At the PW91 level, orthorhombic AuRbSe [Cmcm, no. 63] (+0.8% (100) biaxial strain) shows a mean electron effective mass of 0.49 electron masses.
According to optB86b-vdW, hexagonal GaNiTi [P-62m, no. 189] has a density of states within about 0.2 eV of the Fermi level of 0.618 states/eV per atom.
According to PET-MAD-S 1.6+D3(BJ) (machine-learned potential), trigonal Ga4Se3Te [P3m1, no. 156] (-1% (0001) biaxial strain) (remark: without LO-TO splitting) has a highest zone-center phonon frequency of 307 cm⁻¹.
According to GFN1-xTB (tight binding), rhombohedral AlAs3In6P4 [R3m, no. 160] (uniaxial [0001] strain of +0.5%) has an energy relative to the unstrained cell of 0.163 meV/atom and a uniaxial stress, positive in tension of 0.396 GPa.
According to PET-MAD-S 1.6+D3(BJ) (machine-learned potential), orthorhombic Cd2S3SeZn2 [Pmm2, no. 25] has a shear modulus (Hill average) of 22.05 GPa, a Young's modulus (Hill average) of 59.50 GPa, a Poisson's ratio (Hill average) of 0.349, a longitudinal speed of sound in a polycrystal of 4.431 km/s, a transverse speed of sound in a polycrystal of 2.133 km/s and an elastic Debye temperature of 252.0 K.
According to HSE06+D3(BJ), a sheet of GeSnS4 has an electron affinity of 5.2 eV.
At the rev-vdW-DF2 level, rutile O2Ti [P4_2/mnm, no. 136] (shear strain of +4.5% between the [001] and [100] directions) shows a hole mass (harmonic mean over directions) of 3.066 m_e, an energy relative to the unstrained cell of 7.698 meV/atom and a shear stress of 5.235 GPa. As measured, unstrained O2Ti (anatase, I41/amd) has a hole mass of 0.8 m_e.
According to DFT-PBEsol, tetragonal AgAl9CuIr [P4mm, no. 99] has a volume of 15 Å³ per atom.
At the DFT-HSE06 level, beta-BiI [C2/m, no. 12] shows a calculated smallest direct gap of 1.235 eV. Measurements on it find a band gap of 0.14 eV (ARPES on cleaved).
According to DFT-PBEsol, tetragonal perovskite BaO3Ti has a volume of 13 Å³ per atom. Experimentally, BaO3Ti (P4mm) has a volume of 12.81 Å³/atom (298 K, diffraction).
At the DFT-r2SCAN level, hexagonal O4VW [P-6m2, no. 187] shows a net magnetic moment of 0.1 μB per atom.
According to LDA+SOC, rhombohedral GaN2Sn [R-3m, no. 166] (pressurized to 7.5 GPa) has a volume of 11 Å³ per atom.
At the PBE0@PBE level, rhombohedral AsGaInP [R3m, no. 160] (+0.75% (0001) biaxial strain) (remark: doubtful: a single step from semilocal orbitals may not be sound here) shows a calculated band gap of 1.1 eV.
According to DFT-PBE, monoclinic Ag7CuNi4Sn4 [Pm, no. 6] (-2% (010) biaxial strain) has a density of states within about 0.4 eV of the Fermi level of 0.437 states/eV per atom, an energy relative to the unstrained cell of 5.461 meV/atom and a mean in-plane stress, positive in tension of -2.579 GPa.
According to DFT-r2SCAN, rhombohedral CoNiO6Ti2 [R3, no. 146] (uniaxial [0001] strain of +3.6%) (remark: not the ground state) has a volume of 10 Å³ per atom.
According to MACE-MPA-0 (machine-learned potential), tetragonal AgCu2MoTi [I4mm, no. 107] has a bulk modulus of 133 GPa.
At the DFT-PBE level, hexagonal NW [P6_3mc, no. 186] shows a density of states within about 0.2 eV of the Fermi level of 0.700 states/eV per atom.
At the DFT-r2SCAN level, trigonal AgSbSe2 [P3m1, no. 156] shows a volume of 30 Å³ per atom.
According to DFT-PBE, rhombohedral C5Si4Sn [R3m, no. 160] (pressurized to 9 GPa) has a volume of 11 Å³ per atom.
At the DFT-PBE level, VMn3O8 [Pmmm] shows a formation energy of -1.9 eV per atom.
According to DFT-r2SCAN, monoclinic S5SeSn4Te2 [Cm, no. 8] (+4.5% (010) biaxial strain) (remark: doubtful: the average over energy may be far from the value at the Fermi level itself, and can even change the other way) has a density of states within about 0.4 eV of the Fermi level of 0.147 states/eV per atom.
At the DFT-PBE level, orthorhombic Ba2S3Zn [Pnma, no. 62] (-1% (001) biaxial strain) shows a hole mass (harmonic mean over directions) of 0.714 m_e, an energy relative to the unstrained cell of 1.459 meV/atom and a mean in-plane stress, positive in tension of -0.796 GPa.
According to HSE06@PBE, tetragonal CaGaO4Y [I4mm, no. 107] has a calculated band gap of 5.6 eV.
At the DFT-PBE level, cubic PdSiTi [F-43m, no. 216] shows a bulk modulus of 152 GPa.